Calculations on AlSn2Ti5 (space group No. 140) with r2SCAN yield a length of lattice vector a of 10.54 Å, a lattice parameter c of 5.180 Å, a D_calc of 5.814 g/cm³, an average nearest-neighbor distance ⟨dNN⟩ of 2.721 Å and a shortest nearest-neighbor distance of 2.590 Å. As measured, it has a = 10.558, c = 5.262 Å (powder, X-ray Rietveld refinement).

With r2SCAN, we obtain for a neutral Hf vacancy in HfIrGe (space group Pnma) (24-atom cell) a near-Fermi-level density of states (DOS, window half-width ≈ 0.4 eV) of 0.414 states/eV per atom.

Calculations on Hf2InN (space group No. 160) with vdW-DF3-opt2 yield a near-Fermi-level density of states (DOS, window half-width ≈ 0.4 eV) of 0.370 states/eV per atom.

With vdW-DF2, we obtain for Bi2O6Zn (space group No. 162) (remark: doubtful: it includes the strain energy of another functional's geometry) a ΔEf of -0.9 eV atom⁻¹.

With r2SCAN+D3(BJ), we obtain for AlIrTh (space group No. 189) a mean atomic volume of 20 Å³ per atom.

With r2SCAN, we obtain for an Ag substitutional on Ca (Ag_Ca) in CaLa2O6Ru (space group No. 14) (1 in 4) a net spin magnetization integrated over the cell of 9 μ_B and a maximum site-projected spin moment of 1.496 μ_B.

Calculations on a neutral B-on-Al antisite (B_Al) in AlBNP (space group No. 26) (64-atom cell, from the pure elements) with LDA (remark: doubtful: it includes the strain energy of another functional's geometry) yield a formation energy E_f of 2.0 eV.

With LDA, we obtain for the (110) surface of MgIrRhAl (space group F-43m) (8.5 Å film) (remark: doubtful: it includes the strain energy of another functional's geometry) a specific surface energy of 2.3 J/m2.

Calculations on GeTi2 (space group No. 129) with HSEsol yield a computed band gap of 0.0 eV.

Calculations on Zn substituting for Cu in Cu3SbS4 (space group P-43m) (1 in 12) with vdW-DF2 yield a near-Fermi-level density of states (DOS, window half-width ≈ 0.4 eV) of 0.297 states/eV per atom.

Calculations on Sc3HfTi4N8 (space group C2/m) with SevenNet-0 (machine-learned potential) yield a ΔEf of -1.9 eV atom⁻¹.

Calculations on ordered SrZr0.5Ti0.5O3 (space group No. 225) with rigid-ion Morse (force field) yield a mean atomic volume of 13 Å³ per atom.